{"formula": "TaIrO4", "sg": "I4_1md", "xc": "r2SCANh", "static dielectric constant ε0": 22.2}
{"formula": "WO3", "sg": "P63", "xc": "r2SCAN+U", "volume per atom [Å3/atom]": 14.9, "expt.": "WO3 (P21/c): volume = 13.24 Å³/atom (diffraction)"}
{"formula": "Re3MoO8", "sg": "P2", "xc": "r2SCAN", "remark": "the magnetic order is undecided", "largest atomic magnetic moment [μB]": 0.26, "spontaneous magnetization [T]": 0.05, "unsigned degree of spin polarisation at EF [%]": 11}
{"formula": "Ni4H3 (010)", "sg": "Cmmm", "xc": "r2SCAN", "surface energy γ [J m⁻²]": 1.67}
{"formula": "TlBi2Te3", "sg": "P-3m1", "xc": "r2SCAN+rVV10", "total magnetic moment per atom [μ_B/atom]": 0.00}
{"formula": "Be3Ni2Si", "sg": "P-3m1", "xc": "r2SCAN", "density ρ [g/cm^3]": 5.16, "atomisation energy per atom [eV atom⁻¹]": 4.57, "density of states at the Fermi energy [per eV per atom]": 0.235}
{"formula": "AlCoSi6 (02-21)", "sg": "R-3", "case": "without spin polarization", "xc": "r2SCAN", "work function Φ [eV]": 4.43}
{"formula": "MgPd5S", "sg": "P4/mmm", "xc": "r2SCAN", "hyperbolic window width ΔE [eV]": 0.00, "CIELAB chroma": 7, "L* value": 82, "colour coordinate a*": 3, "CIE 1976 colour parameter b*": 6, "lowest principal plasma energy [eV]": 3.02}
{"formula": "Mo2WMgN6", "sg": "R3m", "case": "temperature: 300", "xc": "r2SCAN", "c-axis lattice thermal conductivity at 300 K from the Boltzmann transport equation with r2SCAN [W m-1 K-1]": 30.09, "r2SCAN gain in phonon thermal conductivity at 300 K with all elements monoisotopic [%]": 25.6}
{"formula": "Sn7BaS8", "sg": "Cm", "xc": "r2SCAN", "formation energy from the elements [eV atom⁻¹]": -0.73}
{"formula": "Al4FeLiO8", "sg": "F-43m", "xc": "r2SCAN+U", "density ρ [g/cm^3]": 3.85, "energy above the convex hull of competing phases [meV atom⁻¹]": 36}
{"formula": "V2Ti2CrO8", "sg": "P1", "xc": "r2SCAN+U", "formation energy from the elements [eV atom⁻¹]": -2.80}